Crystal & Symmetry & Case & Functional & Remark & Top optical phonon [cm⁻¹] & measured \\
\hline
ordered Cs$_{0.5}$Rb$_{1.5}$KAs & No. 156 & -2% uniaxial strain along [0001] & PBEsol & without LO-TO splitting & 124 & - \\
rhombohedral barium metatitanate & - & -1.6% biaxial strain in the (11-20) plane & PBEsol & without LO-TO splitting & 499 & unstrained BaTiO3 (R3m): highest zone-centre phonon 522 cm⁻¹ (single crystal, Raman scattering) \\
CaO$_6$SnY$_2$ & No. 146 & +4.5% biaxial strain in the (10-10) plane & HSE06 & without LO-TO splitting & 577 & - \\
NbAsS & Immm & - & SevenNet-0 (machine-learned potential) & without LO-TO splitting & 299 & - \\
BaGeZn & No. 194 & +2.4% biaxial strain in the (0001) plane & LDA & without LO-TO splitting & 193 & - \\
WC-type niobium(III) nitride & - & at 7.5 GPa & PET-OMAD-S (machine-learned potential) & without LO-TO splitting & 568 & - \\
dicalcium cuprate (Ca$_2$CuO$_3$) & No. 71 & +1% biaxial strain in the (100) plane & CHGNet 0.3.0 (machine-learned potential) & without LO-TO splitting & 548 & unstrained Ca2CuO3 (Immm): highest zone-centre phonon 670 cm⁻¹ (powder, FTIR transmission) \\
ZrW2C & P63/mmc & - & PET-OMat-S (machine-learned potential) & without LO-TO splitting & 632 & - \\
La$_6$MoO$_{12}$ & No. 148 & at 2 GPa & r²SCAN & without LO-TO splitting & 732 & - \\
CaNiSn & No. 129 & on the lattice of CaNiGe & PBEsol & without LO-TO splitting & 259 & - \\
galena (lead monosulfide) & No. 225 & +2% biaxial strain in the (111) plane, other dimensions held & LDA & without LO-TO splitting & 59 & unstrained PbS (Fm-3m): highest zone-centre phonon 65.04 cm⁻¹ (300 K, zone-centre TO phonon) \\
CTa$_2$Te$_2$ & No. 166 & - & HSE06+D3(BJ) & without LO-TO splitting & 598 & - \\
Ge$_2$TaW$_2$Zr & No. 99 & - & PET-OMat-S (machine-learned potential) & without LO-TO splitting & 253 & - \\
GaGeK & No. 194 & - & SevenNet-0+D3(BJ) (machine-learned potential) & without LO-TO splitting & 201 & - \\
In$_3$Ru & No. 136 & +2.4% shear strain between [001] and [110] & r²SCAN & without LO-TO splitting & 246 & - \\
AuCaSbSr & No. 216 & - & r²SCAN & without LO-TO splitting & 149 & - \\
ordered Mg$_{0.125}$Hg$_{0.875}$S$_{0.125}$Se$_{0.875}$ & No. 156 & - & PBEsol & without LO-TO splitting & 284 & - \\
TiAlC2 & P4/mmm & - & r²SCAN & without LO-TO splitting & 609 & - \\
Fe$_2$PSiY & No. 107 & - & PBEsol & without LO-TO splitting & 434 & - \\
Bi$_2$CdK$_4$ & No. 166 & - & PET-OMat-S (machine-learned potential) & without LO-TO splitting & 178 & - \\
W3MoS5Se3 & P3m1 & - & HSE06+D3(BJ) & without LO-TO splitting & 497 & - \\
B11 TiAg & P4/nmm & +1.6% uniaxial strain along [110] & EAM (force field) & without LO-TO splitting & 258 & - \\
Cu$_2$Ir & No. 71 & - & HSE06 & without LO-TO splitting & 200 & - \\
C$_3$Si$_7$ & No. 119 & - & HSE06 & without LO-TO splitting & 823 & - \\
Ni$_4$RhTa & No. 216 & +1.5% biaxial strain in the (001) plane & r²SCAN & without LO-TO splitting & 420 & - \\
ordered Mg$_{0.25}$Hg$_{0.75}$S$_{0.5}$Te$_{0.5}$ & No. 6 & +1.6% biaxial strain in the (001) plane, other dimensions held & r²SCAN & without LO-TO splitting & 332 & - \\
ordered Cd$_{0.8}$Zn$_{0.2}$S$_{0.8}$Se$_{0.2}$ & No. 160 & +1.2% biaxial strain in the (0001) plane & PBEsol & without LO-TO splitting & 314 & - \\
L12 Cu$_3$Pt & - & - & PBEsol & without LO-TO splitting & 241 & - \\
In5P4As & R3m & - & r²SCAN & without LO-TO splitting & 333 & - \\
Ca$_4$Nb$_2$O$_9$ & No. 176 & - & r²SCAN+D3(BJ) & without LO-TO splitting & 818 & - \\
WC-type molybdenum mononitride & - & - & LDA & without LO-TO splitting & 521 & - \\
magnesium chromate(VI) (MgCrO$_4$) & No. 141 & - & PET-MAD-S 1.6 (machine-learned potential) & without LO-TO splitting & 952 & - \\